## Tl₂InI₃ [Cmmm], at 1.5 GPa
LAK results
electron effective mass: 0.27 m₀

## RuFe [Cmmm]
LDA results
net magnetic moment μ: 1.32 Bohr magnetons per atom

## SnGeSe2 [Cmc21]
HSE06 results
remark: doubtful: the step to a band edge, which was taken from another method's bands, may not hold here
computed energy gap: 0.36 eV

## LaCu₃Sn₂ [P6/mmm]
PBE results
ΔE_f: -0.18 eV per atom

## MoRu [P-6m2], at 7.5 GPa
LDA results
density of states N(E) averaged over approximately E_F ± 0.2 eV: 0.881 states/eV per atom
mean Fermi speed: 5.195 10⁵ m/s

## GeS2 [Ibam], -2.4% biaxial strain in the (001) plane
PET-OMat-S+D3(BJ) (machine-learned potential) results
remark: doubtful: it relaxed to a cell whose proportions differ from the given one's by over 8%
V/N: 24.5 A^3/atom
lab value: unstrained GeS2 (I-42d): volume = 22.88 Å³/atom (diffraction)

## beta-platinum dioxide, +2.4% biaxial strain parallel to (001)
PET-OMat-S (machine-learned potential) results
strain-induced change in total energy: 12.26 meV atom⁻¹
mean biaxial stress (tension positive): 7.096 GPa

## MgHg3S4 [Pm]
MACE-MPA-0 (machine-learned potential) results
VRH shear modulus G: 14.96 GPa
E_VRH: 40.76 GPa